Task: estimate the r²SCAN-L result for CsRb2Ir3Te6 [Cm] (remark: doubtful: it includes the strain energy of another functional's geometry).
Answer: enthalpy of formation -0.6 eV atom⁻¹

Task: estimate the r2SCAN meta-GGA result for hexagonal AlMo [P63/mmc].
Answer: average volume per atom 15 Å^3/atom

Task: estimate the GW (G₀W₀@HSE06) result for Ba2InO3Br [P4/nmm] (-1% biaxial strain in the (001) plane).
Answer: calculated minimum direct band gap 4.456 eV

Q: What does rVV10 give for trigonal ordered Hf0.25Zr0.75Se1.5Te0.5 [P3m1] (ε_biax = -1.5% in the (0001) plane)?
A: The average volume per atom is 27 Å^3/atom.

Q: What does MACE-MPA-0 (machine-learned potential) give for cubic RuScSr2O6 [Fm-3m] (remark: not the ground state)?
A: The lowest zone-centre optic mode frequency (negative when imaginary) is -123.6 cm⁻¹.

Task: estimate the GGA-PBEsol result for AgZn4Al2 [C2/m].
Answer: mean bond length between the Ag site and its 20 nearest neighbours 3.226 Å

Task: estimate the MS-PBEl result for monoclinic WTa2O8 [Cm].
Answer: enthalpy of formation -2.5 eV atom⁻¹

Task: estimate the MACE-MPA-0 (machine-learned potential) result for rhombohedral CdPb4STe4 [R-3m] (uniaxial strain ε = +1% along [1-100]).
Answer: lowest zone-centre optic mode frequency (negative when imaginary) 18.54 cm⁻¹

Q: What does HSE06 hybrid DFT give for rhombohedral ordered ZnS0.4Se0.4Te0.2 [R3m] (ε_biax = +3% in the (10-10) plane)?
A: The calculated minimum direct band gap is 0.812 eV, the strain energy E_s is 14.41 meV per atom and the direction-averaged in-plane stress σ_ip (positive for tension) is 3.257 GPa.

Q: What does HISS give for Ga2AlBAs4 [R3m]?
A: The calculated minimum direct band gap is 1.125 eV.

Task: estimate the GFN1-xTB (tight binding) result for r-boron nitride [R3m] (ε_biax = -0.75% in the (0001) plane).
Answer: strain energy E_s 3.582 meV per atom and direction-averaged in-plane stress σ_ip (positive for tension) -8.402 GPa

Q: What does GGA-PBEsol give for rhombohedral HfMgSe3 [R-3]?
A: The electron effective mass is 0.78 m_0.

Task: estimate the HSE06 hybrid DFT result for tetragonal Ag5ScSr [I-4m2].
Answer: average volume per atom 22 Å^3/atom

Q: What does r2SCAN meta-GGA give for L21 AlCo2Ti?
A: The average volume per atom is 12 Å^3/atom.

Q: What does r2SCAN meta-GGA give for rhombohedral ordered MgSn0.5Ge0.5S3 [R3]?
A: The enthalpy of formation is -0.8 eV atom⁻¹.

Q: What does BEEF-vdW give for hexagonal zirconium disulfide [P63mc] (ε_biax = -1.5% in the (0001) plane) (remark: without LO-TO splitting)?
A: The highest phonon wavenumber at q = 0 (without LO–TO splitting) is 347 cm⁻¹.
In the lab, unstrained ZrS2 (P-3m1) shows a highest zone-centre phonon of 335 cm⁻¹ (Raman at room temperature).

Task: estimate the BEEF-vdW result for γ′-Ni3Ti.
Answer: second-order elastic constant C44 112.9 GPa, VRH Poisson's ratio 0.286, isotropic aggregate V_P 6.244 km/s, v_t (polycrystal) 3.421 km/s and θ_D from elastic constants 497.5 K

Q: What does PBEsol+DMFT give for MoCu3 [Pm-3m] (remark: not the ground state)?
A: The highest long-lived on-site d-electron moment in the paramagnetic (PM) phase is 1.469 μB and the max. d-shell μ_inst is 2.290 μB.

Task: estimate the GGA-PBEsol result for tetragonal TiSiC2 [P-4m2].
Answer: enthalpy of formation 0.0 eV atom⁻¹

Task: estimate the MACE-MPA-0 (machine-learned potential) result for Pb2Sn2Se3Te [Cm].
Answer: enthalpy of formation -0.5 eV atom⁻¹

Q: What does HSEsol give for rhombohedral CaNa2GeCl6 [R3] (1 GPa)?
A: The calculated minimum direct band gap is 4.993 eV.

Task: estimate the PET-OMAD-S (machine-learned potential) result for rhombohedral ordered Cd0.2Zn0.8S0.6Te0.4 [R3m].
Answer: lowest zone-centre optic mode frequency (negative when imaginary) 24.16 cm⁻¹

Task: estimate the r²SCAN+D3(BJ) result for rhombohedral AgCuS2C2O6F6 [R3] (remark: doubtful: the cell and its end members may not have kept one structure).
Answer: excess enthalpy over a mechanical mixture of R-3 AgSCO3F3 and R-3 CuSCO3F3 2.033 meV per atom

Q: What does r2SCAN meta-GGA give for triclinic LuCs3BrCl5 [P1]?
A: The static dielectric constant is 7.